Calculations on AlGaPd2Co2Re2 (P-4m2, No. 115) with PET-OMat-S (machine-learned potential) yield an energy of formation of 0.0 eV/atom.
Calculations on GaCoW4S8 (F-43m, No. 216) with r²SCAN yield a density of states within about 0.4 eV of the Fermi level of 0.523 states/eV per atom.
Calculations on C6H3I2NSe3 (P-1, No. 2) with LDA (remark: doubtful: it includes the strain energy of another functional's geometry) yield an energy of formation of 0.3 eV/atom.
With SG4, we obtain for BiSbSe3 (C2/m) a density of states within about 0.2 eV of the Fermi level of 0.110 states/eV per atom.
Calculations on Sc4RuCo (P4/mmm) with r²SCAN (remark: doubtful: it includes the strain energy of another functional's geometry) yield an energy of formation of -0.4 eV/atom.
Measurements on C4H3F2N (Pbca) at ambient pressure find a volume of 10.40 Å³/atom (120 K, diffraction). Calculations on C4H3F2N (Pbca, No. 61) (pressurized to 2 GPa) with vdW-DF3-opt1 yield a volume of 9 Å³/atom.
With r²SCAN, we obtain for Ca2MgAg4Cd3 (P-4m2) a bulk modulus of 54 GPa.
Calculations on CuAg7 (Fm-3m, No. 225) with SG4 yield a volume of 16 Å³/atom.
Calculations on Zn3Ga2Se6 (R3) (+2% biaxial strain in the (10-10) plane) with r²SCAN yield a mean electron mass of 0.17 m_e.
Calculations on Zn4SeTe2S (Cm) with PBEsol yield a mean electron mass of 0.11 m_e.
With WC, we obtain for InTa4MgC2 (P-6m2, No. 187) a density of states within about 0.2 eV of the Fermi level of 0.420 states/eV per atom.
Calculations on MgCoRuZr (F-43m, No. 216) (same cell size and shape as ZrRuCoAl) with PBEsol yield a mean distance to the nearest neighbour of 2.648 Å and a mean distance from the Mg site to its 8 nearest neighbours of 2.648 Å.
Experimentally, Na2O (α, cubic) has a formation enthalpy of -418 kJ/mol, or -1.44 eV/atom (298 K). Calculations on disodium oxide (Na2O) (P6_3mc, No. 186) with r2SCAN+rVV10 (remark: doubtful: it includes the strain energy of another functional's geometry) yield an energy of formation of -1.3 eV/atom.
With PBEsol+D3(BJ), we obtain for Bi2Sr5OTe (P4/mmm, No. 123) (remark: doubtful: it includes the strain energy of another functional's geometry) an energy of formation of -1.6 eV/atom.
Calculations on Al2In (P-3m1, No. 164) with PBEsol yield an energy of formation of 0.1 eV/atom.
Calculations on tetragonal RuTa (+1% biaxial strain parallel to (100)) with PBEsol (remark: doubtful: two programs disagree under PBEsol) yield an extinction coefficient at 193 nm of 2.890.